First-principles data

We ran PBEsol on WRuO4 (space group Cmmm) and found that its maximum distance from Ru to its first-shell neighbors is 2.013 Å.

In experiments on Ge2Sb2Te5 (hexagonal), the optical gap is 0.5 eV (degenerate p-type, Burstein-Moss shifted). We ran r²SCAN on Ge2Sb2Te5 (space group Cm) (remark: doubtful: the gap is so narrow that the bands may be crossed or inverted) and found that its computed band gap Eg is 0.08 eV.

When tetragonal NbCrO4 (space group I-4m2) (+0.5% (110) biaxial strain) is calculated with SevenNet-l3i5 (machine-learned potential), the cell volume per atom is 12.7 Å^3/atom.

We ran PET-OMat-S (machine-learned potential) on Pt3Fe (space group Pm-3m) (on the lattice of Co3Fe) and found that its lowest q = 0 optical phonon frequency ν_opt (minus sign if imaginary) is 202.4 cm⁻¹.

We ran PBE on orthorhombic ordered Sn0.4Si0.6 (space group Imm2) ([100]–[001] shear strain: +2.25%) and found that its nearest-neighbor distance averaged over all atoms is 2.528 Å, its shortest Sn nearest-neighbour distance is 2.590 Å and its maximum distance from Sn to its first-shell neighbors is 2.809 Å.

When K2EuZnSb2 (space group Pmc21) is calculated with PBE+U, the cell volume per atom is 32.8 Å^3/atom.

We ran GLLB-SC on trigonal PtSnS4 (space group P3m1) and found that its hole effective mass mh* harmonically averaged over directions is 1.269 m_e.

We ran LDA on trigonal CrWN2 (space group P-3m1) (remark: doubtful) and found that its DOS near EF (about ±0.2 eV) is 0.657 states/eV per atom and its mean carrier speed at the Fermi energy is 4.527 10⁵ m/s.

We ran revPBE+D3 on rhombohedral ordered BiSbS1.5Se1.5 (space group R3m) (uniaxial strain ∥ [1-100]: +1.5%) and found that its ΔE vs. the undeformed cell is 1.142 meV per atom and its uniaxial stress (+ tensile, − compressive) is 0.909 GPa.

Measurements on ThC (Fm-3m) find a Debye temperature of 262 K (calorimetric, heat capacity). We ran rVV10 on rock-salt ThC (space group Fm-3m) and found that its stiffness matrix element C44 is 78.45 GPa, its ν (Hill average) is 0.269, its longitudinal wave velocity of the polycrystalline aggregate is 4.717 km s⁻¹, its transverse acoustic velocity vT in polycrystalline form is 2.651 km s⁻¹ and its Debye temperature (elastic) is 325.7 K.

When hexagonal BiInCo4 (space group P-6m2) (pressure: 6 GPa) is calculated with vdW-DF-cx, the DOS near EF (about ±0.2 eV) is 1.517 states/eV per atom, the spin polarization P close to the Fermi level is -53.10 % and the largest single-site spin moment (m_max) is 0.955 Bohr magnetons.

We ran PBEsol on tetragonal AlIn5P6 (space group P-4m2) (pressure: 6 GPa) and found that its effective mass of electrons is 0.31 m_e.

When cubic ordered Sn0.5Si0.5S2 (space group F-43m) is calculated with MACE-MPA-0 (machine-learned potential), the lowest q = 0 optical phonon frequency ν_opt (minus sign if imaginary) is -134.6 cm⁻¹.

As measured, unstrained In2O3 (corundum type, R-3c) has a band gap of 3.0 eV (approximate). When corundum-type In2O3 (space group R-3c) (-2.4% (0001) biaxial strain) is calculated with PBE+D3, the computed band gap Eg is 1.27 eV.

When an isolated sheet of ordered Hf0.5Ti0.5SeTe (uniaxial strain εxx = +0.5%, x ∥ shortest lattice vector) is calculated with PBE, the computed band gap Eg is 0.00 eV.

When trigonal ordered In0.75Ga0.25Se0.75S0.25 (space group P3m1) (-0.8% (0001) biaxial strain) is calculated with GW (G0W0@PBEsol), the computed band gap Eg is 1.17 eV.

When orthorhombic ordered Ta0.5Nb0.5P (space group Imm2) is calculated with PBE, the enthalpy of formation is -1.01 eV atom⁻¹.

We ran PET-OMat-S (machine-learned potential) on orthorhombic AuCoMn2P2 (space group Pmn2_1) and found that its enthalpy of formation is -0.17 eV atom⁻¹.

As measured, Mg0.5Zn0.5O (alloy, P63mc) has a band gap of 4.5 eV (film). We ran HSE06@PBE on tetragonal ordered Mg0.5Zn0.5O (space group P4/mmm) (uniaxial strain ∥ [110]: -0.8%) and found that its computed band gap Eg is 3.28 eV.

We ran PBE on rhombohedral MnCdSe2 (space group R-3m) (uniaxial strain ∥ [0001]: -1.5%) and found that its mean transverse normal strain is 0.494 %.

When K3NaCu4Mo4N8 (space group I-4m2) (at 3 GPa) is calculated with RPBE, the DOS near EF (about ±0.4 eV) is 0.557 states/eV per atom.

We ran r2SCAN+rVV10 on hexagonal HfLa2N2Te2 (space group P-6m2) (remark: doubtful: it includes the strain energy of another functional's geometry) and found that its enthalpy of formation is -1.24 eV atom⁻¹.

When trigonal Ga2InP2As (space group P3m1) is calculated with PBEsol, the bulk elastic modulus is 72 GPa.

When NaNiO2 (monoclinic Jahn-Teller distorted layered structure, C2/m) is measured, the ordered moment is 1 μB (powder, for Ni, neutron diffraction). We ran LDA on NaNiO2 (space group Cmcm) (spins ferromagnetic) and found that its spin polarization P close to the Fermi level is 68.74 % and its largest single-site spin moment (m_max) is 0.690 Bohr magnetons.

When cubic FeTiSr2O6 (space group Fm-3m) (uniaxial strain ∥ [110]: +1.5%) is calculated with r²SCAN, the cell volume per atom is 11.4 Å^3/atom.

We ran PBEsol on orthorhombic TiSi (space group Cmmm) (+1% (010) biaxial strain) and found that its maximum distance from Si to its first-shell neighbors is 2.792 Å and its (010) out-of-plane strain is -1.337 %.

When Sr2ZrTiO6 (space group I4/m) (-0.75% uniaxial strain along [110]) is calculated with r²SCAN, the lattice constant c is 8.130 Å, the mass density is 5.283 g/cm³, the nearest-neighbor distance averaged over all atoms is 2.106 Å, the shortest Ti nearest-neighbour distance is 1.953 Å, the maximum distance from Ti to its first-shell neighbors is 1.976 Å and the mean transverse normal strain is 0.155 %.

When monoclinic ordered W0.5Mo0.5Te2 (space group P2_1/m) (uniaxial strain ∥ [100]: +4.5%) is calculated with PBE+D3(BJ), the DOS near EF (about ±0.4 eV) is 0.387 states/eV per atom, the ΔE vs. the undeformed cell is 19.45 meV per atom and the uniaxial stress (+ tensile, − compressive) is 5.504 GPa.

We ran mBJ on orthorhombic CsCNSe (space group Pnma) and found that its computed lowest direct band-gap energy E_dir is 4.631 eV.

When tetragonal NbAlPb2O6 (space group P4/mmm) (+3.6% (110) biaxial strain) is calculated with MACE-MPA-0 (machine-learned potential), the ΔE vs. the undeformed cell is 29.19 meV per atom and the average in-plane normal stress (+ tensile, − compressive) is 9.683 GPa.

We ran LDA on L11 PtCu (space group R-3m) (+1% biaxial strain in the (0001) plane) and found that its mean carrier speed at the Fermi energy is 7.329 10⁵ m/s, its ΔE vs. the undeformed cell is 3.095 meV per atom and its average in-plane normal stress (+ tensile, − compressive) is 4.201 GPa.

We ran PBE+D3(BJ) on trigonal ordered WS1.75Se0.25 (space group P3m1) (pressure: 2 GPa) and found that its ΔV/V is -3.215 %.